{"compound": "AgRuZn", "space_group": "P4/nmm, No. 129", "method": "DFT-r2SCAN", "volume [Å³/atom]": 14.8}
{"compound": "Cu2F8GdNa", "space_group": "I422, No. 97", "method": "DFT-r2SCAN", "volume [Å³/atom]": 12.5}
{"compound": "Na2Mn(SeO4)2·2H2O", "space_group": "P21/c, No. 14", "observed": "volume = 11.38 Å³/atom (diffraction)", "method": "r²SCAN+U", "volume [Å³/atom]": 11.2}
{"compound": "Mg2CoNpO6", "space_group": "R3", "method": "r²SCAN+U", "volume [Å³/atom]": 11.4}
{"compound": "LaTaON2", "space_group": "P1", "method": "DFT-r2SCAN", "volume [Å³/atom]": 13.3}
{"compound": "Au2PdTa", "space_group": "P21/m, No. 11", "method": "DFT-r2SCAN", "volume [Å³/atom]": 16.8}
{"compound": "AlCl6Cs2Na", "space_group": "Fm-3m, No. 225", "method": "r²SCAN+rVV10", "volume [Å³/atom]": 26.4}
{"compound": "ScNbO4", "space_group": "C2/c", "method": "DFT-r2SCAN", "volume [Å³/atom]": 11.0}
{"compound": "Cl8HgRb3Tl3", "space_group": "R-3m, No. 166", "method": "r²SCAN+rVV10", "volume [Å³/atom]": 34.8}
{"compound": "MoNb2W", "space_group": "F-43m, No. 216", "method": "DFT-r2SCAN", "volume [Å³/atom]": 16.7}
{"compound": "AlGeSc", "space_group": "Pnma, No. 62", "method": "DFT-r2SCAN", "volume [Å³/atom]": 17.8}
{"compound": "Ag2Au4BaMg", "space_group": "R-3m, No. 166", "method": "DFT-r2SCAN", "volume [Å³/atom]": 22.1}
{"compound": "As4Cu4O2Y3", "space_group": "I4/mmm, No. 139", "method": "DFT-r2SCAN", "volume [Å³/atom]": 16.6}
{"compound": "Bi2Cs3S6Sc", "space_group": "C2/m, No. 12", "method": "r²SCAN+rVV10", "volume [Å³/atom]": 28.6}
{"compound": "CsLiNbF6", "space_group": "P312", "method": "DFT-r2SCAN", "volume [Å³/atom]": 18.4}
{"compound": "FeNiAs6", "space_group": "C2/m", "method": "DFT-r2SCAN", "volume [Å³/atom]": 17.5}
{"compound": "Ca4Ni3Zn", "space_group": "Pmm2, No. 25", "method": "DFT-r2SCAN", "volume [Å³/atom]": 22.9}
{"compound": "Co4Cu3MgO12", "space_group": "Im-3, No. 204", "method": "r²SCAN+U", "volume [Å³/atom]": 8.7}
{"compound": "Ca4Ga3Pd", "space_group": "Pmm2, No. 25", "method": "DFT-r2SCAN", "volume [Å³/atom]": 25.6}
{"compound": "Br8Ca2PuTl", "space_group": "P2/m, No. 10", "method": "r²SCAN+rVV10", "volume [Å³/atom]": 34.6}
{"compound": "GaIr2SiSr", "space_group": "P4/nmm, No. 129", "method": "DFT-r2SCAN", "volume [Å³/atom]": 18.1}
{"compound": "C14H10CdN12S2", "space_group": "P21/c, No. 14", "method": "r²SCAN+rVV10", "volume [Å³/atom]": 11.4}
{"compound": "MoNb4W5", "space_group": "P4/mmm, No. 123", "method": "DFT-r2SCAN", "volume [Å³/atom]": 16.6}
{"compound": "Mg6MnSe8", "space_group": "Fm-3m, No. 225", "method": "DFT-r2SCAN", "volume [Å³/atom]": 21.3}